Fe (elemental iron), (001)-oriented film, approx. thickness 14 Å, Cu instead of the outermost Fe by DFT (r2SCAN) → net magnetization 1.98 μB per atom
zinc-blende GaP (F-43m), (110) surface, 9.7 Å film by DFT (PBEsol) → CBM depth below vacuum 4.39 eV; vs measured: electron affinity = 3.74 eV ((110) face, photoemission ionisation energy less the band gap)
cubic gallium(III) arsenide, neutral vacant Ga site, cell size N_atoms = 32 by DFT (PBEsol) (remark: doubtful: the moment doesn't fit the electron count, so bands are partly filled on this k-mesh) → total magnetization of the cell 1.629 Bohr magnetons, maximum spin magnetic moment on a single atom 0.084 Bohr magnetons
tetragonal intermetallic Ir3Rh (I4/mmm), (100) facet, slab thickness = 7.6 Å by DFT (PBE) → DOS near EF (about ±0.2 eV) 1.579 states/eV per atom
monoclinic WSSe (Cm), nanosheet, 2 layers thick by r²SCAN+D3(BJ) (remark: doubtful) → VBM depth below vacuum 5.27 eV
rhombohedral PbSb2Te4 (R-3m), nanosheet, thickness 1 layer by hybrid DFT (HSE06) → calculated band gap Eg 1.13 eV
orthorhombic yttrium scandium nitride YSc2N3 (Cmcm), (001) facet, slab thickness = 7.0 Å by DFT (r2SCAN) → average distance from each atom to its closest neighbor 2.210 Å, separation of the film's two opposite outermost atomic planes 4.790 Å, shortest interatomic distance d_min 2.134 Å
WTe2 (Pmn21) by PBE+D3(BJ) → cell parameter a 3.488 Å, length of lattice vector b 6.267 Å, unit-cell parameter c 13.57 Å, calculated density 9.829 g cm⁻³, average distance from each atom to its closest neighbor 2.747 Å, mean interlayer spacing ⟨d⟩ 6.786 Å; vs measured: a = 3.477, b = 6.249, c = 14.018 Å (single crystal, 113 K, single-crystal X-ray diffraction, on the paper's own axes), density = 9.49 g/cm³ (orthorhombic)
ZnF2 (Pbcn) by DFT (r2SCAN) → cell parameter a 4.673 Å, length of lattice vector b 5.660 Å, unit-cell parameter c 5.139 Å
In2AsSb (R-3m), neutral In vacancy, 28-atom cell, from the pure elements by MACE-MPA-0 (machine-learned potential) → formation energy 0.58 eV
Si8Ge7C (F-43m) by DFT-LDA (remark: doubtful: it includes the strain energy of another functional's geometry) → energy of mixing ΔE_mix (reference states: SiC and SiGe, both in space group F-43m) 162.3 meV/atom
tetragonal ZrCuSiAs (P4/nmm) by optB88-vdW (remark: doubtful: it includes the strain energy of another functional's geometry) → formation enthalpy -0.55 eV atom⁻¹